Computed values

- InHF2 (P63/mmc): SevenNet-0 (machine-learned potential) V/N 20 Å³/atom
- Ba2AlO4 (I4/mmm): HSE V/N 15 Å³/atom
- Ru3OsTe4Se4 (C2/m): r²SCAN V/N 21 Å³/atom
- SrVSbO6 (P-1), P-1 order with 67% unlike pairs: GGA-PBEsol V/N 14 Å³/atom
- MgHgPb2P4 (I-4): MS-PBEl V/N 27 Å³/atom
- SrSc2FeO6 (R-3): GGA-PBEsol V/N 12 Å³/atom
- hcp Ru (P63/mmc), +1.6% biaxial strain in the (0001) plane: CHGNet 0.3.0 (machine-learned potential) V/N 14 Å³/atom [experiment: unstrained Ru (P63/mmc): volume = 13.57 Å³/atom (diffraction)]
- Zr5C4O (R-3m): HSE12s V/N 13 Å³/atom
- Mg2TiHg (P4/mmm): r²SCAN V/N 19 Å³/atom
- YNi2Ge2 (P4/nmm): r²SCAN V/N 16 Å³/atom
- ScTa5 (Cm), at 1 GPa: optB88-vdW V/N 19 Å³/atom
- Au3TaTe4 (P-42m): MACE-MPA-0 (machine-learned potential) (remark: doubtful: it relaxed to a cell whose proportions differ from the given one's by over 8%) V/N 31 Å³/atom
- In6AlSb7 (R3): HSE V/N 34 Å³/atom
- InGa3Al3As7 (R3m), biaxial ε∥ = -0.75%, (0001) plane: HSE V/N 23 Å³/atom
- YBi (Pm-3m): MACE-MPA-0 (machine-learned potential) V/N 30 Å³/atom
- C3H12AlN (R3m), at 1 GPa: rVV10 V/N 9 Å³/atom